1. calcium gold arsenide CaAuAs (P63/mmc, no. 194), under biaxial strain of -1% in the (10-10) plane: PW91 computed E_gap 0.00 eV
2. LiPdCu (Imma), on the lattice of LiAuCu: LAK density of electronic states g(E) within roughly 0.2 eV on either side of the Fermi level 0.270 states/eV per atom
3. rhombohedral Al4C3, under biaxial strain of +1.6% in the (0001) plane: DFT-PBE cell volume per atom 12.0 Å³ per atom; vs measured: unstrained Al4C3 (R-3m): volume = 11.42 Å³/atom (diffraction)
4. sodium lithium tantalum oxide NaLiTa2O6 (R3, no. 146), under biaxial strain of -3% in the (10-10) plane: SevenNet-l3i5 (machine-learned potential) energy difference ΔE with respect to the unstrained lattice 15.96 meV/atom, average in-plane stress (tensile positive) -7.454 GPa
5. lead tin oxide PbSnO2 (P4mm, no. 99), -1% uniaxial deformation along [001]: PBE+D3 lowest optical phonon frequency at Γ (imaginary shown as negative) 95.13 1/cm
6. gallium aluminum nitride Ga3AlN4 (P3m1, no. 156): hybrid DFT (HSE06) computed minimum direct band gap 3.630 eV; vs measured: Ga3AlN4 (alloy, P63mc): band gap = 3.95 eV (film, 106 nm, 300 K, spectroscopic ellipsometry)
7. rhombohedral GeTe: DFT-PBE computed E_gap 0.56 eV; vs measured: optical gap = 0.5 eV
8. palladium nickel silicide PdNi3Si4 (Pm, no. 6), under biaxial strain of +1.5% in the (001) plane: GFN1-xTB (tight binding) (remark: doubtful: it relaxed to a cell whose proportions differ from the given one's by over 8%) cell volume per atom 14.5 Å³ per atom
9. strontium cadmium zinc arsenide SrCdZnAs2 (P3m1, no. 156), under biaxial strain of +1% in the (0001) plane: DFT-PBEsol cell volume per atom 23.8 Å³ per atom
10. intermetallic Tm2Ho3Fe2Cd4 (Pbam, no. 55): DFT-PBE formation energy per atom -0.16 eV atom⁻¹
11. B2NP (R3m): DFT (LDA) bulk modulus 232 GPa
12. CaCu5-type LaCo5 (P6/mmm, no. 191), external pressure of 9 GPa: DFT-PBEsol density of electronic states g(E) within roughly 0.2 eV on either side of the Fermi level 1.523 states/eV per atom, electron spin polarization in an energy window around E_F -72.73 %, largest on-site spin moment 1.372 μB; vs measured: LaCo5 (P6/mmm) at ambient pressure: ordered moment = 1.76 μB (for Co, 293 K, time-of-flight neutron powder diffraction)
13. NbVO5 (Cm), +4.5% shear strain between [010] and [100]: DFT (r2SCAN) mean nearest-neighbour distance 1.764 angstrom, shortest bond length from Nb to its first coordination sphere 1.773 angstrom, maximum distance from Nb to its first-shell neighbors 1.956 angstrom
14. β-Si3N4 (P63/m), +1.2% biaxial strain in the (0001) plane: MACE-MPA-0+D3(BJ) (machine-learned potential) cell volume per atom 10.6 Å³ per atom; vs measured: unstrained Si3N4 (P63/m): volume = 10.39 Å³/atom (200 K, diffraction)
15. copper chromium sulfide CuCrS2 (R3m, no. 160), under biaxial strain of +1% in the (0001) plane: DFT-PBEsol strain component in the direction normal to (0001) -0.689 %
16. scandium bismuth aluminum oxide ScBi2AlO6 (R3, no. 146), under biaxial strain of +1% in the (0001) plane: hybrid DFT (HSE06) computed E_gap 4.17 eV
17. Sr2HfTiO6 (I4/m), -0.5% biaxial strain in the (001) plane: DFT-PBEsol lattice parameter along the a axis 5.572 angstrom, unit cell dimension c 8.067 angstrom, mass density 6.597 g/cm3, mean nearest-neighbour distance 2.092 angstrom, shortest bond length from Ti to its first coordination sphere 1.951 angstrom, maximum distance from Ti to its first-shell neighbors 1.972 angstrom
18. gold indium oxide AuInO2 (P63/mmc, no. 194), +1.2% uniaxial deformation along [11-20]: DFT-PBEsol energy difference ΔE with respect to the unstrained lattice 0.699 meV/atom, uniaxial stress (tension positive) 1.422 GPa
19. delta-WN (P-6m2, no. 187), under biaxial strain of -1.2% in the (0001) plane: DFT (r2SCAN) density of electronic states g(E) within roughly 0.2 eV on either side of the Fermi level 0.491 states/eV per atom, mean magnitude of the group velocity on the Fermi surface 7.414 10⁵ m/s, energy difference ΔE with respect to the unstrained lattice 5.417 meV/atom, average in-plane stress (tensile positive) -7.686 GPa
20. intermetallic Pd2Ag7Cu3Sn4 (Pm, no. 6), -3.6% uniaxial deformation along [001]: DFT-PBEsol maximum distance from Pd to its first-shell neighbors 3.083 angstrom, mean transverse strain ε_trans 1.571 %
21. Au1 F4 P1 (Cmmm, no. 65): PET-MAD-S 1.6+D3(BJ) (machine-learned potential) formation energy per atom -1.33 eV atom⁻¹
22. Sr2MnGe3 (Pnnm): DFT-PBE lattice parameter along the a axis 11.50 angstrom, length of lattice vector b 11.52 angstrom, unit cell dimension c 4.447 angstrom
23. Na1 Nb1 S1 Se1 (P-6m2, no. 187): PBE+rVV10L electron effective mass m* 0.52 m_e
24. intermetallic YMnAl (P4/nmm, no. 129), lattice fixed to that of YMnSi: PET-OMat-S (machine-learned potential) lowest optical phonon frequency at Γ (imaginary shown as negative) 105.1 1/cm